## GePS$_3$ (#7)
r2SCAN meta-GGA results
hole effective mass (harmonic mean over directions): 1.386 m_0

## TiNbC (#156), -1% (0001) biaxial strain
PET-OMAD-S (machine-learned potential) results
volume per atom: 13.1 Å^3/atom

## LiBeP (P4/nmm), +1.5% biaxial strain in the (001) plane, other dimensions held
GGA-PBE results
remark: without LO-TO splitting
highest-frequency Γ mode without LO–TO splitting: 604 cm-1

## CaCoHg (#26)
GGA-PBE results
volume per atom: 23.7 Å^3/atom

## O3-LCO, +0.5% uniaxial strain parallel to [0001]
PET-OMAD-S (machine-learned potential) results
lowest Γ-point phonon frequency excluding acoustic modes (imaginary reported as negative): 241.0 cm-1

## IrPd$_2$Au$_3$ (#12), (100) in-plane biaxial strain of -2.4%, no out-of-plane cell relaxation
GGA-PBEsol results
mean nearest-neighbour distance: 2.728 Å
shortest Au nearest-neighbour distance: 2.728 Å
longest center-to-vertex distance in the Au coordination polyhedron: 2.833 Å

## MnFeGa$_2$F$_{10}$ (#12)
GGA-PBE results
remark: doubtful
electron effective mass m*: 0.47 m_0

## Mg2AgCd (Fm-3m), -1% uniaxial strain along [111]
PBE+D4 results
calculated bandgap: 0.00 eV

## PbHfO$_2$S (#123)
GGA-PBEsol results
calculated bandgap: 1.34 eV

## Si$_6$Ge$_3$CSn$_2$ (#8), -1.5% (001) biaxial strain
GGA-PBEsol results
calculated bandgap: 0.00 eV

## ZrPtS$_4$ (#10), +0.75% (100) biaxial strain
DFT-LDA results
calculated direct band gap: 0.785 eV

## marcasite FeTe2 (Pnnm), -1% uniaxial strain along [010]
GGA-PBE results
a: 5.270 Å
lattice parameter b: 6.195 Å
c lattice constant: 3.898 Å
crystallographic density D$_x$: 8.117 g/cm3
mean nearest-neighbour distance: 2.542 Å
shortest Te nearest-neighbour distance: 2.542 Å
lab value: FeTe2 (Pnnm): a = 5.29, b = 6.27, c = 3.86 Å (on the paper's own axes); unstrained FeTe2 (Pnnm): density = 8.094 g/cm³ (300 K)

## ordered Hf$_{0.5}$Ti$_{0.5}$VSi$_4$ (#8)
DFT-LDA results
density of states N(E) averaged over approximately E$_F$ ± 0.4 eV: 0.473 states/eV per atom

## HfPtTe$_4$ (#10)
rVV10 results
formation energy per atom: -0.45 eV/atom

## PbBi5 (P-62m), at 4.5 GPa
MACE-MPA-0 (machine-learned potential) results
volume per atom: 29.4 Å^3/atom

## TiTa (#59)
GGA-PBEsol results
density of states N(E) averaged over approximately E$_F$ ± 0.4 eV: 1.256 states/eV per atom